CaC2 (space group I4/mmm), +4.5% biaxial strain in the (001) plane by PBEsol -> harmonic average of the effective mass of holes over crystal directions 2.036 mₑ, E_strain 21.63 meV per atom, average in-plane stress (tensile positive) 4.533 GPa
CaMgZnSi2 (space group I-4m2, tetragonal) by MACE-MPA-0 (machine-learned potential) -> G_VRH 31.59 GPa, E_VRH 79.86 GPa, C11 102.0 GPa, C12 24.52 GPa, C13 33.30 GPa, C33 125.8 GPa
Fe2Pd7 (space group P-62m, hexagonal) by optPBE-vdW -> net magnetization 0.94 Bohr magnetons per atom
CaTiP2O8 (space group C2/m, monoclinic), (100) plane strained biaxially by +1.2% by GLLB-SC -> computed minimum direct band gap 4.546 eV
Zr8C4O (space group P-4m2, tetragonal) by rSCAN -> density of states within about 0.4 eV of the Fermi energy 0.484 states/eV per atom
CsRbBi3 (space group Fmmm) by r2SCAN+rVV10 -> density of states within about 0.2 eV of the Fermi energy 0.172 states/eV per atom
hcp Hf by PBEsol -> volume 21.5 Å³/atom; vs experiment: volume = 22.38 Å³/atom (diffraction)
MoFe3B4 (space group Cc, monoclinic) by MACE-MPA-0 (machine-learned potential) -> G_VRH 131.7 GPa, E_VRH 334.8 GPa, maximum phonon frequency at Γ (simulation cell) 754.6 cm^-1, total energy with respect to the Pm-ordered phase 0.999 meV per atom, VRH Poisson's ratio 0.271, aggregate compressional wave velocity VP 7.485 km/s
tetragonal CaSi2 by optB88-vdW+SOC -> density of states within about 0.2 eV of the Fermi energy 0.261 states/eV per atom
Sc3Cu4 (space group I4/mmm, tetragonal), (001) plane strained biaxially by -1.6% by r2SCAN+rVV10 -> net magnetization 0.15 Bohr magnetons per atom
Si5GeSn4 (space group R3m), +1% biaxial strain in the (10-10) plane by MS0 -> computed VBM–CBM gap 0.20 eV
PdO2F (space group C2221, orthorhombic) by r2SCAN -> volume 11.5 Å³/atom
PbHg3SSe3 (space group P3m1, trigonal), (0001) in-plane biaxial strain of -4.5%, no out-of-plane cell relaxation by r2SCAN -> E_strain 42.09 meV per atom, average in-plane stress (tensile positive) -5.185 GPa
C5H5BO4 (space group P21/c, monoclinic), (001) plane strained biaxially by -1.2% by HSE06+D3(BJ) -> volume 9.8 Å³/atom; vs experiment: unstrained C5H5BO4 (P21/c): volume = 10.04 Å³/atom (100 K, diffraction)
MoP2 (space group C2/m, monoclinic) by MS1 -> density of states within about 0.2 eV of the Fermi energy 0.195 states/eV per atom
Au2AlBSe4 (space group I-4) by r2SCAN -> computed VBM–CBM gap 0.69 eV